Simulation summary

compound; symmetry; case; theory; remark; result; observed
antifluorite lithium oxide; -; -; r2SCAN; -; calculated band gap Eg 5.73 eV; band gap = 8.0 eV (single crystal)
PdNb5; Cmmm, no. 65; -2% (010) biaxial strain; HSE06; without LO-TO splitting; ω_max(Γ) 258 1/cm; -
Al2BAs3; Imm2, no. 44; +1% (100) biaxial strain; HSE06; -; calculated band gap Eg 1.40 eV; -
Hg3Mg3Se5Te; P3m1, no. 156; -; revTPSS; -; calculated band gap Eg 0.00 eV; -
C4O6; P21/c, no. 14; -; HSE06+D3(BJ); without LO-TO splitting; ω_max(Γ) 1965 1/cm; -
YAl2 (yttrium dialuminide); P6/mmm, no. 191; -; r2SCAN; -; lowest ω_opt(Γ) (< 0 if imaginary) 162.3 1/cm; -
TaGe2; P6222; at 20 GPa; HSE12s; -; average volume per atom 14.5 Å^3/atom; TaGe2 (P6222) at ambient pressure: volume = 15.79 Å³/atom (diffraction)
Cs2MnCl5Br; I4mm; -; r2SCAN0; -; highest spin magnetic moment among all atomic sites 3.418 Bohr magnetons; -